Ru$_{2}$YAsSi (No. 107); r2SCAN meta-GGA; ρ$_{ab}$ (phonon-limited, 300 K): 19.75 μΩ-cm; c-axis resistivity due to electron-phonon scattering at 300 K: 9.125 μΩ-cm; e-ph coupling constant: 0.259; electron mean free path (EMFP) at 300 K: 10.80 nm
K4Na2AsSb (P-6m2); SevenNet-l3i5 (machine-learned potential); formation energy per atom: -0.43 eV/atom
Al$_{4}$SiC$_{4}$ (No. 186); DFT-LDA; volume per atom: 10.8 Å³/atom [experiment: volume = 11.20 Å³/atom (298 K, diffraction)]
Rb2PdF5 (P4/mmm); rev-vdW-DF2; volume per atom: 19.6 Å³/atom